Simulation summary

When ZnS (zincblende, F-43m) is measured, the band gap is 3.66 eV (300 K). With rev-vdW-DF2, we obtain for 10H-ZnS [P63mc] (started as P63mc (form 1)) a computed energy gap of 2.06 eV.

When Al0.5In0.5N (alloy, wurtzite, P63mc) is measured, the optical gap is 2.56 eV (film, sputtered on sapphire, degenerate n-type 10^20-10^21 cm-3, Burstein-Moss shifted). Calculations on InAlN2 [P3m1] with GW (G0W0 from PBE) yield a computed energy gap of 1.24 eV.

Calculations on SrAs2O6 [P-31m] (4 GPa) with GW (G0W0 from PBE) yield a computed energy gap of 6.41 eV.

Calculations on Pb4Cd4S7Se [Cm] (+2.4% uniaxial deformation along [001]) with PBE0@PBE yield a computed energy gap of 2.65 eV.

With HSE06@PBE, we obtain for In3GaSe4 [P3m1] (+2% [11-20] uniaxial strain, lateral dimensions fixed) a computed energy gap of 0.81 eV.

With GW (G0W0 from PBEsol), we obtain for Li4Cl3Br [C2/m] a computed energy gap of 7.99 eV.

Calculations on In2LiGe [F-43m] with MS2 yield a computed energy gap of 0.00 eV.

Measurements on SrCl2 (Fm-3m) find a band gap of 7.5 eV (Cl K and L2). Calculations on cubic SrCl2 with GW (G0W0 from PBE) yield a computed energy gap of 7.49 eV.

Calculations on antiperovskite Sc3InN [Pm-3m] (-3% biaxial strain in the (001) plane) with PBEsol yield a computed energy gap of 0.00 eV.

Calculations on a two-dimensional crystal of WMoS4 (uniaxial strain ε_yy = +3%, y in-plane and ⊥ shortest lattice vector) with PBE yield a computed energy gap of 1.63 eV.

Calculations on CsICl2 [R-3m] ([0001]–[1-100] shear strain: +4.5%) with PBE0@PBE yield a computed energy gap of 4.02 eV.

Calculations on HfTa3Si4 [Pmma] with LDA (VWN) yield a computed energy gap of 0.00 eV.

Calculations on Ga3PAs2 [Cm] (-1.2% uniaxial deformation along [001]) with HSE06@PBE yield a computed energy gap of 1.38 eV.

With PBE, we obtain for SrPbHfTiO6 [I-4] (+1% (100) biaxial strain) a computed energy gap of 2.53 eV.

Calculations on Ge2STe [Cm] (-1% biaxial strain in the (001) plane) with PBE0 yield a computed energy gap of 1.39 eV.

With r2SCAN, we obtain for Ni2PdIn3 [Cmmm] (+3% biaxial strain in the (001) plane, other dimensions held) a computed energy gap of 0.00 eV.

With LDA, we obtain for Sc3In2AlN6 [P3m1] ((0001) plane strained biaxially by +1.5%, remaining dimensions unchanged) a computed energy gap of 0.65 eV.

Calculations on ZrTiVN3 [P3m1] (-1.6% uniaxial strain along [1-100]) with PBE yield a computed energy gap of 0.00 eV.

With GLLB-SC, we obtain for Li8SrCaB4O12 [P2/m] ([001]–[010] shear strain: +4.5%) a computed energy gap of 8.35 eV.

With HSE06, we obtain for MgMnSSe [R3m] (remark: not the ground state) a computed energy gap of 2.01 eV.

With PBEsol, we obtain for YSc2InN4 [I4/mmm] (+1.5% uniaxial strain along [100]) a computed energy gap of 0.57 eV.

When AlSb (F-43m) is measured, the band gap is 1.6 eV (300 K). Calculations on AlSb with GW (G0W0 from LDA) yield a computed energy gap of 1.63 eV.

With PBEsol, we obtain for KSrHfBiO6 [P42/mmc] a computed energy gap of 0.58 eV.

With optB88-vdW, we obtain for AlBN2 [Pmm2] (3 GPa) a computed energy gap of 2.88 eV.